{"formula": "Al2PAs", "sg": "P3m1", "case": "+2.4% biaxial strain in the (11-20) plane, other dimensions held", "xc": "r2SCAN", "directional harmonic mean hole mass ⟨1/m_h*⟩⁻¹ [mₑ]": 0.338, "E_strained − E_unstrained [meV per atom]": 15.03, "average in-plane stress (σ_xx + σ_yy)/2 (tensile > 0) [GPa]": 4.410}
{"formula": "wurtzite beryllium oxide", "sg": "P63mc, #186", "case": "at 3 GPa", "xc": "PBEsol", "directional harmonic mean hole mass ⟨1/m_h*⟩⁻¹ [mₑ]": 1.027, "arithmetic mean of the Voigt and Reuss shear moduli [GPa]": 156.5, "Young's modulus E in the Hill approximation [GPa]": 382.2, "stiffness matrix element C11 [GPa]": 450.4, "stiffness matrix element C12 [GPa]": 135.8, "experiment": "BeO (P63mc) at ambient pressure: Young's modulus = 345 GPa (sintered ceramic), C11 = 460.6 GPa (single crystal, 300 K); BeO (bromellite, P63mc) at ambient pressure: shear modulus = 161.8 GPa (ultrasonic); BeO (wurtzite, P63mc) at ambient pressure: C12 = 126.5 GPa (single crystal, 298 K, adiabatic)"}